{"formula": "CaZn₂Cu₃", "sg": "Cmmm", "case": "+3% strain along [100], no Poisson relaxation", "xc": "PW91", "calculated band gap [eV]": 0.0}
{"formula": "rock-salt LiCl", "measured": "band gap = 9.4 eV", "xc": "GW (G₀W₀@PBE)", "calculated band gap [eV]": 9.0}
{"formula": "CdZnSe₂", "sg": "R3m", "case": "-1% biaxial strain parallel to (0001)", "measured": "unstrained CdZnSe2 (alloy, F-43m): band gap = 2.1 eV (experimental value quoted from Adachi's 2009 compilation)", "xc": "HSE06@PBE", "calculated band gap [eV]": 1.7}
{"formula": "Ta₂O₅", "sg": "C2/m", "case": "ε_biax = +2% in the (100) plane, all other strains zero", "measured": "unstrained Ta2O5 (phase not stated): band gap = 4.0 eV (approximate)", "xc": "DFT-PBE", "calculated band gap [eV]": 3.1}